Calculated properties

Sc6As4TeS [C2/m], uniaxial strain ∥ [001]: +1% by HSEsol => density of states within about 0.4 eV of the Fermi level 0.284 states/eV per atom
La2YIn3Te6 [C2/m] by MVS => hole mass (harmonic mean over directions) 0.222 m_e
In3AlNP3 [Amm2] by SevenNet-0 (machine-learned potential) => bulk modulus 68 GPa
MnCo2Al [P42/mmc] by PBEsol+DMFT => largest lasting moment of a d shell in the paramagnet 3.297 μB, largest instantaneous moment of a d shell 3.511 μB
LiBiOSe [P4/nmm] by r²SCAN => mean electron mass 0.27 m_e
Y3PdNiCuAl3 [P-6] by TM => density of states within about 0.2 eV of the Fermi level 0.741 states/eV per atom
AlN [P6_3/mmc] by GW (G₀W₀@PBE) => theoretical smallest direct gap 4.020 eV; vs expt.: AlN (F-43m): smallest direct gap = 5.93 eV (film, spectroscopic ellipsometry)
Ru4Cu [Immm], biaxial ε_∥ = -2.4%, (001) plane by r²SCAN => lattice constant a 2.627 Å, lattice constant b 3.636 Å, lattice constant c 13.50 Å, density 12.05 g/cm³, mean distance to the nearest neighbour 2.583 Å, shortest distance from Ru to its first shell of neighbours 2.572 Å
V2Pt3S4Se6 [P3m1], +1.5% biaxial strain in the (0001) plane, other dimensions held by rev-vdW-DF2 => density of states within about 0.4 eV of the Fermi level 0.501 states/eV per atom, spin polarisation near the Fermi level 67.17 %, largest spin moment on one atom 1.376 μB, energy relative to the unstrained cell 4.741 meV/atom, mean in-plane stress, positive in tension 2.477 GPa
Si3C2Sn [P3m1] by GGA-PBEsol (remark: without LO-TO splitting) => top optical phonon 777 cm-1
HfRuCl6 [P-31m] by rev-vdW-DF2 => volume 24.6 Å³/atom
BaAu2SiS3Se [P1] by r²SCAN => onset of strong absorption (10 per μm) 2.944 eV, reflectance at 589 nm 22.03 %, refractive index at 589 nm 2.769, extinction coefficient at 589 nm 0.020, refractive index at 193 nm 2.013, extinction coefficient at 193 nm 1.727
CrN [P6_3/mmc], uniaxial strain ∥ [1-100]: -3% by DFT-LDA => density of states within about 0.2 eV of the Fermi level 0.672 states/eV per atom
Ti2WAl2 [C2/m], biaxial ε_∥ = +1.2%, (001) plane by r²SCAN => density of states within about 0.2 eV of the Fermi level 0.690 states/eV per atom, energy relative to the unstrained cell 4.457 meV/atom, mean in-plane stress, positive in tension 3.559 GPa
RaMgPH [P3m1] by SCAN+rVV10 => volume 22.4 Å³/atom
Hg4ZnSe4Te [Imm2], biaxial ε_∥ = +2%, (001) plane by AM05 => theoretical band gap 0.00 eV
Nb4O5 [P42/nmc], +2.4% biaxial strain in the (100) plane by GGA-PBEsol => density of states within about 0.4 eV of the Fermi level 0.360 states/eV per atom, mean in-plane stress, positive in tension 9.064 GPa
SrIn2SnO6 [R-3] by r²SCAN+rVV10 => theoretical smallest direct gap 2.871 eV
Sn2TiO4 [P4_2/mbc], +3% strain along the [110] axis, no transverse cell relaxation by HSE => theoretical smallest direct gap 2.100 eV; vs expt.: Sn2TiO4 (P42/mbc): optical gap = 1.5 eV (roughly, the onset of the photovoltage, at an unstated temperature, by surface photovoltage spectroscopy, on a powder)
LaMnNP [P4/nmm], biaxial ε_∥ = +3%, (001) plane by GGA-PBEsol => energy relative to the unstrained cell 20.56 meV/atom, mean in-plane stress, positive in tension 7.126 GPa
WCu2Zn [P4/mmm] by r²SCAN-L (remark: doubtful) => mean Fermi velocity 6.405 10⁵ m/s
BaAgZn2 [R-3m] by HISS => density of states within about 0.2 eV of the Fermi level 0.471 states/eV per atom, mean Fermi velocity 6.954 10⁵ m/s
TiRh2Al [Fm-3m], at the lattice parameters of TiCo2Al by r²SCAN => mean distance to the nearest neighbour 2.511 Å, mean distance from the Rh site to its 8 nearest neighbours 2.511 Å
MgCd3Po4 [P-43m] by r²SCAN => mean electron mass 0.03 m_e
La3LuIn4 [P4/mmm] by GGA-PBEsol => volume 28.0 Å³/atom
Pt5S [C2/m] by mBEEF (remark: doubtful: it includes the strain energy of another functional's geometry) => energy of formation 0.14 eV/atom
Mg3CdZn2Te6 [Cm] by PET-MAD-S 1.6 (machine-learned potential) => lowest optical phonon at the zone centre (negative if imaginary) 31.93 cm⁻¹
Hf2SnV2S10 [P-3m1], at the lattice parameters of Hf2SnV2Se10 by rVV10 => net moment 0.14 μB/atom
NaBiS2 [P4/mmm] by GGA-PBEsol => energy relative to the R-3m structure 88.49 meV/atom
CdTiVO4 [Cm] by GGA-PBEsol (remark: doubtful) => volume 10.7 Å³/atom
C18H10S4 [P-1], at 8 GPa by DD-RSH-CAM => theoretical smallest direct gap 1.169 eV
Ca2ScMoO6 [C2/m] by r²SCAN => density of states within about 0.2 eV of the Fermi level 0.277 states/eV per atom